Formula  Symmetry  Case  Method  Remark  Volume [Å³ per atom]  measured
monoclinic ordered Co2Hf0.5Zr0.5Si2  C2/m  +1.5% uniaxial deformation along [001]  PBE  -  14  -
Mo3ReS4Te4  Pm  +2.4% biaxial strain in the (001) plane  rev-vdW-DF2  -  22  -
hexagonal CsSi3VO9  P-6c2  -  PBE+U  -  14  -
BaCaTi2O6  P4mm  -1% uniaxial strain along [110]  rigid-ion Morse (force field)  doubtful: it relaxed to a cell whose proportions differ from the given one's by over 8%  12  -
cubic ZrO2 (zirconia)  Fm-3m  -  vdW-DF-cx+U  -  11  volume = 10.99 Å³/atom (diffraction)
trigonal SrGeAs2  P3m1  -  PBE+D3(BJ)  -  31  -
Si5C3  Cm  -1.6% biaxial strain in the (001) plane  PET-OMat-S (machine-learned potential)  -  13  -
hexagonal GaN (gallium nitride)  P63/mmc  -  LDA  -  15  GaN (P63mc): volume = 11.52 Å³/atom (diffraction)
tetragonal Mg2PbSbBr3  P4/mmm  at 0.5 GPa  MACE-MPA-0 (machine-learned potential)  -  31  -
monoclinic GeSiN2O  Cm  biaxially strained by -0.5% in the (001) plane  PBE  -  13  -
tetragonal BaPbZr2O6  P4/mmm  -  MACE-MPA-0 (machine-learned potential)  -  15  -
orthorhombic ordered Si0.5Sn0.5  Pmma  -  PBE  -  28  -
orthorhombic ordered Hf0.5Zr0.5O2  Pmmn  biaxially strained by +1.6% in the (001) plane  LDA  -  11  -
AlN (aluminum nitride)  -  -0.75% uniaxial deformation along [11-20]  PBE  -  11  unstrained AlN (P63mc): volume = 10.43 Å³/atom (diffraction)
trigonal ordered InTe0.25Se0.5S0.25  P3m1  -  PET-OMat-S+D3(BJ) (machine-learned potential)  -  30  -
C15 SrAl2  -  -  PBEsol  -  23  -
orthorhombic ZrTaC2  Pmm2  -  PET-OMAD-S (machine-learned potential)  -  12  -
wolframite indium niobate  -  -  r2SCAN  -  12  volume = 11.96 Å³/atom (diffraction)
monoclinic Ca4PNbS8  C2/m  -  PET-MAD-S 1.6 (machine-learned potential)  -  23  -
trigonal ordered Mg0.2Zn0.8O  P3m1  biaxially strained by -0.5% in the (0001) plane  PBEsol  -  12  -
tetragonal Th2Ga  I4/mcm  -  r2SCAN+SOC  -  28  volume = 27.75 Å³/atom (diffraction)
Ca3P2  P-3m1  -2% uniaxial strain along [11-20]  PBEsol  -  25  -
cubic TiNbCl6  Fm-3m  -  LAK  -  29  -
orthorhombic Ge3Hf3N8  Imm2  -  PBE  -  12  -
HfNbGe4  F222  -  PBE  -  17  -
InP (indium phosphide)  -  -  PBE  -  27  volume = 25.03 Å³/atom (diffraction)
rhombohedral Zn5Sb  R32  -  PBE  -  20  -
trigonal Ni4Cu3Sn7  P3m1  -  MACE-MPA-0 (machine-learned potential)  -  21  -
zincblende indium bismuthide  -  -  LDA  -  37  InBi (P4/nmm): volume = 29.88 Å³/atom (diffraction)
trigonal InGaAlAs3  P3m1  -  PBEsol  -  25  -
tetragonal Hf2ZrNbO8  P-42m  -  PBE  -  11  -
BaSrZr2O6  Amm2  +2.4% uniaxial strain along [001]  SevenNet-0 (machine-learned potential)  -  15  -